First-principles data

| Compound | Space group | System | Method | Remark | Result | lab value |
|---|---|---|---|---|---|---|
| tetragonal Fe3Pt4Ni | I4/mmm, #139 | - | HSE06 | - | computed energy band gap 0.00 eV | - |
| orthorhombic PrFeSi2 | Cmcm, #63 | - | PBEsol+DMFT | - | largest long-lived d-shell local moment in the paramagnetic state 0.324 Bohr magnetons; maximum short-time (τ = 0) d-shell moment 1.703 Bohr magnetons; m*/m_band 1.299 | - |
| trigonal MoWAl10 | P321, #150 | periodic 2/2 multilayer | HSE06 | - | volume per atom 15.2 Å³ per atom | - |
| orthorhombic Gd4BiSbO4 | Pmmn, #59 | periodic 2/2 multilayer | HSE06 | - | computed energy band gap 0.00 eV | - |
| cubic Y2CdAg | Fm-3m, #225 | - | PET-OMAD-S (machine-learned potential) | - | Voigt–Reuss–Hill shear modulus 21.96 GPa; aggregate Young's modulus Y (VRH) 59.05 GPa; elastic constant C11 78.55 GPa; elastic constant C12 55.78 GPa; elastic constant C44 34.01 GPa; maximum zone-centre vibrational frequency of the computational cell 147.6 cm⁻¹ | - |
| LuSe | P63/mmc | - | LDA | - | electronic DOS in a window of about ±0.4 eV centered on the Fermi energy 0.367 states/eV per atom | - |
| L10 NiFe | P4/mmm | - | r²SCAN | - | volume per atom 11.2 Å³ per atom | volume 11.49 Å³/atom (diffraction) |
| monoclinic Ta2Nb5V5 | P2/c, #13 | periodic 2/2 multilayer | PET-OMat-S (machine-learned potential) | - | Voigt–Reuss–Hill shear modulus 28.34 GPa; aggregate Young's modulus Y (VRH) 80.57 GPa; Poisson's ratio νH in the Hill approximation 0.421; polycrystalline longitudinal sound velocity 4.780 km s⁻¹; polycrystalline transverse sound velocity 1.763 km s⁻¹; Debye temperature from elastic wave velocities 234.5 K | - |
| trigonal GdInO3 | P3m1, #156 | periodic 1/1 multilayer | PBEsol | - | largest local magnetic moment (spin contribution) 6.772 Bohr magnetons | - |
| SrNiRuSiGe | Imm2 | 1 + 1 superlattice | TPSS | - | electronic DOS in a window of about ±0.4 eV centered on the Fermi energy 0.428 states/eV per atom | - |
| Co4NiPt | Pmn21 | 2 + 2 superlattice | SOGGA | doubtful: it includes the strain energy of another functional's geometry | E_form -0.03 eV per atom | - |
| tetragonal VZnAl2 | I-4m2, #119 | - | PET-OMAD-S (machine-learned potential) | - | Voigt–Reuss–Hill shear modulus 81.08 GPa; aggregate Young's modulus Y (VRH) 199.3 GPa; elastic constant C11 199.3 GPa; elastic constant C12 116.9 GPa; elastic constant C13 64.58 GPa; elastic constant C33 215.6 GPa | - |
| Ge2SeTe | - | ultrathin sheet | HSEsol | - | computed direct band gap 1.627 eV | - |
| tetragonal Co4Ag2AlSn | P4/mmm, #123 | periodic 1/1 multilayer | r²SCAN | doubtful: it relaxed to a cell whose proportions differ from the given one's by over 8% | E_form 0.22 eV per atom | - |
| zinc-blende ZnS | - | - | r²SCAN | - | CBM effective mass 0.19 m0 | electron mass 0.3 m_e (zincblende, 298 K) |
| tetragonal CrRu2Zn2 | I4/mmm, #139 | - | MACE-MPA-0 (machine-learned potential) | - | volume per atom 13.6 Å³ per atom | - |